* HfTiAuCu (P4mm): HISS average DOS within approximately ±0.2 eV of the Fermi level 0.408 states/eV per atom, average band velocity magnitude at E$_F$ 5.345 10⁵ m/s
* KV3O8 (P21/m), Ba substituting for K, 1 in 4: r2SCAN0 net spin magnetization integrated over the cell 1 μB, maximum site-projected spin moment 0.977 μB
* CdGe$_2$O$_5$ (No. 2), Cu at the Cd position (Cu$_\text{Cd}$), 1-in-4 replacement: r2SCAN+rVV10 net spin magnetization integrated over the cell 1 μB, maximum site-projected spin moment 0.705 μB
* Sr2TiO3F2 (P4/nmm), (100) surface, 7.5 Å film: r2SCAN+D3(BJ) surface energy γ 0.83 J/m^2
* Te$_4$BiAs$_3$Cl$_4$ (No. 8): PET-MAD-S 1.6+D3(BJ) (machine-learned potential) G$_H$ 15.82 GPa, polycrystalline Young's modulus (Hill) 39.35 GPa, highest phonon frequency at q = 0 for the cell used in the calculation 255.9 cm^-1, mixing energy relative to TeAsCl and TeBiCl in the P63mc structure 2.285 meV atom⁻¹, Poisson's ratio (Voigt–Reuss–Hill average) 0.244
* Cs2HgSnTe4 (I-42m), (100) surface, 13.5 Å film: r2SCAN+D3(BJ) conduction band minimum below the vacuum level 3.98 eV
* SnGe7 (C2/m), neutral Ge vacancy (site 2 of 5), 32-atom cell, Ge-rich: PET-OMat-S (machine-learned potential) defect formation energy 1.80 eV
* CsCu3S2 (P-3m1), neutral Cs vacancy, 36-atom cell: DFT-HSE06 calculated maximum bandgap in the neighbourhood of the Fermi energy 2.767 eV, calculated gap between the highest occupied and lowest unoccupied levels 0.000 eV
* phenacite-type Zn$_2$GeO$_4$, Bi at the Ge position (Bi$_\text{Ge}$), 1-in-6 replacement: DFT-r2SCAN unit-cell parameter a 14.24 angstrom, c-axis length 9.619 angstrom, mean dopant-site bond length (CN = 4) 2.092 angstrom, volume change per atom 1.854 %
* W$_2$AgCuAl$_8$ (No. 149), neutral Al vacancy defect (Vac$_\text{Al}$) (next to 1 Ag, 8 Al, 1 Cu and 2 W), simulation box of 36 atoms: DFT (LDA) average DOS within approximately ±0.4 eV of the Fermi level 0.532 states/eV per atom
* Ir$_2$RhGa$_4$ (No. 139), neutral Rh-on-Ir antisite defect (Rh$_\text{Ir}$), simulation box of 28 atoms: DFT-r2SCAN average DOS within approximately ±0.4 eV of the Fermi level 0.409 states/eV per atom
* (0001)-oriented Co$_2$Si$_3$ surface (No. 164), 4.6 Å thick: DFT (LDA) (remark: doubtful: a missing or small moment may come from starting with too little spin, or none) WF 4.88 eV
* Na3LiWO5 (P-1), (110) surface, 8.7 Å film: DFT-PBEsol conduction band minimum below the vacuum level 1.54 eV
* Y3MgZnGa (Cm): BLYP (remark: doubtful: it includes the strain energy of another functional's geometry) mixing energy relative to Y$_3$Zn$_2$Ga and Y$_3$Mg$_2$Ga in the P-3m1 structure -9.896 meV atom⁻¹
* La2SnPbO2 (P4mm): DFT-HSE06 calculated VBM–CBM gap 0.00 eV
* RbNbAsO$_5$Cl (No. 129), neutral Cl vacancy defect (Vac$_\text{Cl}$), simulation box of 36 atoms: r2SCAN+rVV10 calculated maximum bandgap in the neighbourhood of the Fermi energy 3.663 eV, calculated gap between the highest occupied and lowest unoccupied levels 0.123 eV
* (11-20)-oriented V$_2$NAs surface (No. 194), 7.6 Å thick: DFT-PBEsol surface energy γ 1.85 J/m^2
* LaAuZnAs$_2$ (No. 156): DFT-HSE06 (remark: doubtful: it includes the strain energy of another functional's geometry) E$_f$ -0.83 eV atom⁻¹
* Cu$_5$Hg$_2$Al (No. 69): DFT-r2SCAN volume 14.1 Å³ per atom
* alpha-UO$_3$ (No. 164): DFT-r2SCAN E$_f$ -3.17 eV atom⁻¹ [lab value: UO3 (phase not stated): formation enthalpy -294 kcal/mol (298 K)]
* wurtz-stannite Ag$_2$CdSiS$_4$, Ge at the Cd position (Ge$_\text{Cd}$), 1-in-4 replacement: DFT-HSE06 calculated maximum bandgap in the neighbourhood of the Fermi energy 2.320 eV, calculated gap between the highest occupied and lowest unoccupied levels 2.320 eV [lab value: undoped Ag2CdSiS4 (Pmn21): band gap 2.56 eV (powder, diffuse reflectance)]
* (11-20)-oriented Ga$_3$AlP$_2$Sb$_2$ surface (No. 160), 8.2 Å thick: BEEF-vdW calculated E$_g$ (direct) 1.172 eV
* Na$_3$Bi (No. 165), Ge at the Bi position (Ge$_\text{Bi}$), 1-in-6 replacement: r2SCAN+D3(BJ)-ATM (remark: doubtful: differences from other cells or methods may come from unequal k-meshes, smearings or other settings) maximum site-projected spin moment 0.378 μB
* (10-10)-oriented KScSe$_2$ surface (No. 164), 13.6 Å thick: DFT-PBEsol surface energy γ 0.44 J/m^2